Calculated properties

Calculations on O6SnSr2Ti (P4/mmm, tetragonal) with DFT (PBEsol) yield an average electron effective mass of 0.39 mₑ.
With DFT (PBE), we obtain for Cd3Se4Zn (Cm, monoclinic) a mass per unit volume of 5.330 g/cm³, an average nearest-neighbor distance of 2.590 Å, a cell parameter a of 15.90 Å, a length of lattice vector b of 4.281 Å, a lattice parameter c of 14.87 Å and a cell angle beta (conventional cell) of 117.8 deg.
With GFN1-xTB (tight binding), we obtain for rock-salt PbSe (Fm-3m, cubic) (biaxially strained by -1% in the (111) plane) a volume per atom of 25.8 Å³/atom. Measurements on unstrained PbSe (Fm-3m) find a volume of 28.71 Å³/atom (diffraction).
Calculations on LaLiO7V2 (I-4m2, tetragonal) with PBE0 yield a computed minimum direct band gap of 2.510 eV.
Calculations on Li2NbO6Ta (R3, rhombohedral) (ordering with R3 symmetry, 40% of pairs unlike) with DFT (LDA) yield a mass per unit volume of 5.968 g/cm³, an average nearest-neighbor distance of 1.895 Å, a cell parameter a of 5.131 Å and a lattice parameter c of 28.10 Å.
With PET-MAD-S 1.6+D3(BJ) (machine-learned potential), we obtain for BiSbSeTe2 (C2/m) a volume per atom of 31.9 Å³/atom.
Calculations on rhombohedral AlLaO3 (R-3c, rhombohedral) (uniaxial strain ∥ [11-20]: +2.25%) with DFT (PBEsol) yield a min. optical phonon freq. at Γ (imag. as negative) of 62.63 1/cm.
Calculations on C4GeSn5 (R3m, rhombohedral) with PET-OMAD-S (machine-learned potential) (remark: doubtful: it relaxed to a cell whose proportions differ from the given one's by over 8%) yield a min. optical phonon freq. at Γ (imag. as negative) of 39.96 1/cm.
Calculations on HfSe2 (P-3m1, trigonal) (in the HfS2 lattice) with PBE+D3(BJ) yield a min. optical phonon freq. at Γ (imag. as negative) of 114.8 1/cm.
Calculations on h-BN (P63/mmc) with GFN1-xTB (tight binding) yield a C44 of 0.71 GPa. In experiments on it, the C44 is 6.2 GPa (hexagonal, Raman spectroscopy).
Calculations on BiCl6Cs2Tl (Fm-3m, cubic) (in the Cs2TlBiBr6 lattice) with HSE06@PBE yield a computed E_g of 3.46 eV.
With PW91, we obtain for Nb2O5 (Cmmm, orthorhombic) (uniaxial strain ∥ [100]: +0.8%) a computed minimum direct band gap of 2.002 eV. In experiments on unstrained Nb2O5 (orthorhombic, Pbam), the band gap is 3.5 eV.
Calculations on AlBBaF2O3 (P-62c, hexagonal) (biaxially strained by -1% in the (0001) plane) with DFT (PBEsol) yield an out-of-plane strain normal to (0001) of 0.888 %.
Calculations on CGePb2 (P63mc, hexagonal) with DFT (PBE) yield a mass per unit volume of 8.056 g/cm³, an average nearest-neighbor distance of 2.455 Å, a cell parameter a of 4.102 Å, a lattice parameter c of 14.12 Å and a first-shell ⟨d⟩ at the Pb site of 2.424 Å.
Calculations on rutile SnO2 (P42/mnm) (+1.5% uniaxial strain along [001]) with DFT (PBEsol) yield a cell parameter a of 4.747 Å, a lattice parameter c of 3.265 Å, a mass per unit volume of 6.803 g/cm³, an average nearest-neighbor distance of 2.059 Å, a shortest O–neighbor distance in the first coordination shell of 2.059 Å and a d_max from O to its first coordination shell of 2.085 Å. As measured, unstrained SnO2 (P42/mnm) has a density of 7 g/cm³ (288 to 298 K). As measured, unstrained SnO2 (rutile (cassiterite), P42/mnm) has a = 4.738 Å (ceramic, X-ray diffraction).
Calculations on AlAsIn2P2 (P3m1, trigonal) (1 GPa) with GFN1-xTB (tight binding) yield a volume per atom of 24.2 Å³/atom.